hexagonal FeGe (space group No. 191), +1.6% uniaxial strain along [11-20]; rMS-RPBEl; calculated band gap 0.00 eV [measured: unstrained FeGe (hexagonal kagome (CoSn type), P6/mmm): band gap 0 eV (metallic, no gap)]
Al4 Mg1 Pd5 (space group No. 123), -2% biaxial strain in the (100) plane; OFR2; volume 14.2 Å³ per atom
Hf6CN2 (space group P-31m), -1% biaxial strain in the (10-10) plane; r2SCAN-L; density of states within about 0.2 eV of the Fermi level 0.805 states/eV per atom
Ti3RuZn2 (space group P4/mmm); DFT (r2SCAN); volume 15.0 Å³ per atom
Fe1 Ni1 Pd1 (space group No. 44); PET-OMat-S (machine-learned potential) (remark: without LO-TO splitting); highest zone-center phonon frequency 253 cm⁻¹
Br6 Ca1 Rb1 Sb1 (space group No. 163); GW (G0W0 from r2SCAN); calculated band gap 5.18 eV
As8 Ga3 In5 (space group No. 25); M11; calculated band gap 4.14 eV
C3 Nb2 Ru2 (space group No. 12), +1% biaxial strain in the (010) plane; DFT (PBEsol); calculated band gap 0.00 eV
O6 Rb1 Sb1 V2 (space group No. 121), at 3 GPa; DFT (r2SCAN); lattice constant a 5.388 Å; lattice constant c 7.735 Å; density 5.992 g/cm³; mean distance to the nearest neighbour 2.048 Å; shortest distance from Rb to its first shell of neighbours 2.626 Å; longest distance from Rb to its first shell of neighbours 2.855 Å
Br1 Ge1 H3 (space group No. 36); HSE06+D3; mean electron effective mass 0.54 electron masses
Au1 La1 Se1 (space group No. 129); WC; calculated smallest direct gap 1.174 eV
Cd2 S1 Se2 Te1 Zn2 (space group No. 38); DFT (r2SCAN); hole mass (harmonic mean over directions) 0.247 m_e
Pd1 S1 (space group No. 194); DFT-LDA (remark: doubtful); mean Fermi velocity 3.625 10⁵ m/s
As4 Cd1 Ge2 Mg1 (space group No. 1); BEEF-vdW (remark: doubtful: it includes the strain energy of another functional's geometry); formation energy -0.16 eV per atom
Rh1 Ta1 (space group No. 123); BEEF-vdW; elastic constant C13 171.9 GPa; elastic constant C33 373.4 GPa; elastic constant C44 111.5 GPa; Poisson's ratio (Hill average) 0.338; longitudinal speed of sound in a polycrystal 4.850 km/s; transverse speed of sound in a polycrystal 2.398 km/s
Au1 Br6 Se2 (space group No. 2), at 2 GPa; r2SCAN+D3(BJ); volume 27.8 Å³ per atom